Simulation summary

SnC2O6 in C222 by RPBE => electron effective mass 0.60 m_e
Cr2 Nb1 Si6 in C222, no. 21, (001)-plane biaxial strain: +1% by DFT-PBEsol => theoretical band gap 0.00 eV
Se2 Zr1 in P4$_{2}$/nmc, no. 137 by DFT (LDA) => volume 22.8 Å³/atom
La5 O9 Y1 in P3m1, no. 156 by DFT-PBE => lattice constant a 3.898 Å, lattice constant c 18.39 Å, density 6.362 g/cm³, mean distance to the nearest neighbour 2.402 Å, shortest distance from La to its first shell of neighbours 2.339 Å, longest distance from La to its first shell of neighbours 2.766 Å
Al1 Ga1 O3 in R3, no. 146, (0001)-plane biaxial strain: +3% by HSE06@PBE => theoretical smallest direct gap 5.089 eV [lab value: Al1 Ga1 O3 (alloy, R-3c): band gap 6.45 eV (film, XPS energy-loss onset)]
ordered Mg$_{0.5}$Zn$_{2.5}$Bi$_{2}$ in P-42m, no. 111 by PET-OMat-S (machine-learned potential) => volume 29.5 Å³/atom
B1 Ga1 N3 Sc1 in P-3m1, no. 164 by LAK => hole mass (harmonic mean over directions) 1.130 m_e
Ag1 As4 Cu3 S4 in Pm, no. 6, (001)-plane biaxial strain: -2% by revPBE+D3(BJ) => density of states within about 0.4 eV of the Fermi level 0.095 states/eV per atom
Hf1 Pt1 Si2 in Pmn2$_{1}$, no. 31 by WC (remark: doubtful: it includes the strain energy of another functional's geometry) => formation energy -0.68 eV/atom
Au1 Bi1 H4 in Cmmm, no. 65, at a pressure of 2 GPa by DFT (LDA) => theoretical band gap 0.00 eV
Cd1 Cl2 in R-3m, no. 166 by PET-OMAD-S+D3(BJ) (machine-learned potential) => formation energy -1.17 eV/atom [lab value: formation enthalpy -391.5 kJ/mol (C19, 298.15 K)]
S1 Se1 Ti1, freestanding sheet, uniaxially strained in-plane by +2.4%, normal to a shortest lattice vector by DFT-PBEsol => transverse strain in the plane -0.522 %
ordered ZnSe$_{0.5}$Te$_{0.5}$ in R3m, no. 160 by RPBE => lowest optical phonon at the zone centre (negative if imaginary) 46.36 cm⁻¹
As2 Mg1 Sn1 in R3m, no. 160 by PBE+D3(BJ) => formation energy -0.21 eV/atom
Ni2CuAl2 in P3m1 by DFT-PBE (remark: doubtful: it includes the strain energy of another functional's geometry) => formation energy -0.36 eV/atom
Ge2 Nb1 Si2 Zr3 in Pm, no. 6 by DFT-PBE => formation energy -0.75 eV/atom